orthorhombic Nd2TiO5: theory against experiment

Volume
- measured: 14.61 Å³/atom (diffraction)
- calculated, r2SCANh: 14.75 Å³/atom
- calculated, DFT (r2SCAN): 14.83 Å³/atom